Calculated properties

We ran DFT (PBE) on AlIn4P5 (Imm2) (ε_biax = -1.6% in the (100) plane) and found that its volume is 24.6 Å³/atom.
We ran r2SCANh on Hf2S3Se3Zr (P3m1) and found that its computed E_gap is 0.99 eV.
We ran BLYP on Al3GaO8Zn2 (R-3m) and found that its effective mass of electrons is 0.34 mₑ.
We ran PET-OMat-S (machine-learned potential) on CoMn2Ni12Pt (I4/mmm) and found that its Hill shear modulus is 88.04 GPa, its E_Hill is 228.1 GPa, its second-order elastic constant C11 is 333.6 GPa, its second-order elastic constant C12 is 78.87 GPa, its second-order elastic constant C13 is 149.6 GPa and its second-order elastic constant C33 is 249.8 GPa.
When BaO6PbSn2 (P4/mmm) (-0.5% uniaxial deformation along [100]) is calculated with DFT (PBEsol), the computed minimum direct band gap is 1.827 eV.
When Li2SbNbO6 (R-3) (-0.75% uniaxial strain along [0001]) is calculated with GLLB-SC, the computed minimum direct band gap is 5.636 eV.
When Mo2S3Te (P3m1) (ordered, space group P3m1, 20% unlike pairs) is calculated with MACE-MPA-0+D3(BJ) (machine-learned potential), the volume is 19.2 Å³/atom.
When wurtzite ZnS (P63mc) (-1.6% biaxial strain in the (0001) plane) is calculated with HSE06@PBE, the computed minimum direct band gap is 3.474 eV. Measurements on unstrained ZnS (2H, P63mc) find a band gap of 3.91 eV (2 K, gap at Gamma).
We ran DFT (PBEsol) on Mg2O3Zn (Immm) (ε_biax = -0.8% in the (010) plane) and found that its lowest zone-centre optic mode frequency (negative when imaginary) is 169.8 cm^-1 and its mean clamped-ion dielectric constant is 3.767.
When Al3As3GaP (Cm) (+1.6% uniaxial deformation along [010]) is calculated with DFT (PBE), the effective mass of electrons is 0.11 mₑ.
When S5SeSn3 (P3m1) (-3% uniaxial deformation along [0001]) is calculated with SevenNet-l3i5+D3(BJ) (machine-learned potential), the energy relative to the unstrained structure is 2.076 meV per atom and the uniaxial stress σ (positive in tension) is -1.020 GPa.
When CsF6HfRb (P3m1) is calculated with HSE06@PBE, the computed E_gap is 9.22 eV.
When BrHgPSr (Pmm2) (+1% uniaxial deformation along [010]) is calculated with DFT (LDA), the computed E_gap is 0.31 eV.
We ran DFT (PBE) on B1 vanadium(IV) carbide and found that its second-order elastic constant C44 is 187.3 GPa, its ν_VRH is 0.221, its isotropic aggregate VP is 10.05 km/s, its aggregate shear-wave velocity VS is 6.017 km/s and its θD from elastic constants is 953.5 K. Measurements on it find a Poisson's ratio of 0.22 (cubic).
When Mo2SeTe3 (P3m1) (ε_biax = -1% in the (0001) plane) is calculated with rev-vdW-DF2, the length of lattice vector a is 3.444 angstrom, the c is 13.97 angstrom, the density is 7.566 g/cc, the nearest-neighbor distance averaged over all atoms is 2.662 angstrom, the minimum first-shell distance around Te is 2.712 angstrom and the longest Te bond length in the first coordination shell is 2.724 angstrom.
When C4LaZr (C2/m) is calculated with DFT (PBEsol), the volume is 13.3 Å³/atom.
We ran DFT (PBE) on wurtzite indium monophosphide and found that its computed minimum direct band gap is 0.504 eV. When InP (P63mc) is measured, the band gap is 1.42 eV (nanostructure, 300 K, photoluminescence).
We ran DFT (LDA) on Nb2Mo4IrPt (Pm) and found that its density of electronic states g(E) within roughly 0.2 eV on either side of the Fermi level is 1.126 states/eV per atom, its Hill shear modulus is 102.3 GPa, its E_Hill is 274.0 GPa, its ν_VRH is 0.339, its isotropic aggregate VP is 5.708 km/s and its aggregate shear-wave velocity VS is 2.819 km/s.
We ran DFT (PBE) on CaFeO6PbTa (F-43m) and found that its magnetization M is 0.50 μ_B/atom.
When BaSrHf2O6 (Imm2) (on the lattice of BaSrTi2O6) is calculated with BLYP (remark: doubtful), the reciprocal of the direction-averaged inverse hole effective mass is 0.856 mₑ.
We ran PBE0@PBE on a sheet of Bi2InSbS6 and found that its computed minimum direct band gap is 2.438 eV.
We ran GW (G0W0@PBE) on Al4As2PSb (I-4) and found that its computed minimum direct band gap is 1.750 eV.
When LiVNbO4 (P4322) is calculated with HSE03 (remark: not the ground state), the magnetization M is 0.43 μ_B/atom.
When MoGeSi (Cm) is calculated with PW91, the computed E_gap is 0.00 eV.
We ran DFT (r2SCAN) on CrF6NaTl2 (Fm-3m) and found that its magnetization M is 0.30 μ_B/atom.
When Na3AsSe4 (I-43m) (on the lattice of Na3PSe4) is calculated with DFT (PBEsol), the Hill shear modulus is 8.60 GPa, the E_Hill is 23.24 GPa, the second-order elastic constant C11 is 42.33 GPa, the second-order elastic constant C12 is 17.82 GPa and the second-order elastic constant C44 is 6.76 GPa.
When HfNi2Si2 (I4/mmm) (ε_biax = -1% in the (001) plane) is calculated with PET-OMAD-S (machine-learned potential), the energy relative to the unstrained structure is 1.699 meV per atom and the mean in-plane stress (negative in compression) is -1.745 GPa.
We ran DFT (r2SCAN) on LiNb2O5 (Cmmm) (+1.5% uniaxial deformation along [010]) and found that its length of lattice vector a is 4.037 angstrom, its b lattice parameter is 12.47 angstrom, its c is 3.900 angstrom, its density is 4.614 g/cc, its nearest-neighbor distance averaged over all atoms is 2.072 angstrom and its minimum first-shell distance around Li is 2.774 angstrom.
We ran PBE+D3(BJ) on Mo2Se3Te (P3m1) (+2.4% biaxial strain in the (0001) plane) (remark: doubtful: the gap is so narrow that the bands may be crossed or inverted) and found that its computed minimum direct band gap is 0.613 eV. Measurements on Mo2Se3Te (alloy, P63/mmc) find an optical gap of 1.42 eV (1 layer, photoluminescence peak).
We ran DFT (PBEsol) on rock-salt NaBr (Fm-3m) (-3.6% biaxial strain in the (001) plane) and found that its volume is 24.7 Å³/atom. Experiment gives unstrained NaBr (Fm-3m) a volume of 26.64 Å³/atom (diffraction).
We ran DFT (PBEsol) on AlAsPTl (P3m1) and found that its heat of formation is -0.09 eV/atom.
We ran DFT (PBE) on cubic PbTiO3 (Pm-3m) (started as Pm-3m) (remark: doubtful: it includes the strain energy of another functional's geometry) and found that its heat of formation is -2.25 eV/atom. As measured, PbTiO3 (macedonite, P4mm) has a formation enthalpy of -2.4847 eV/atom (298.15 K).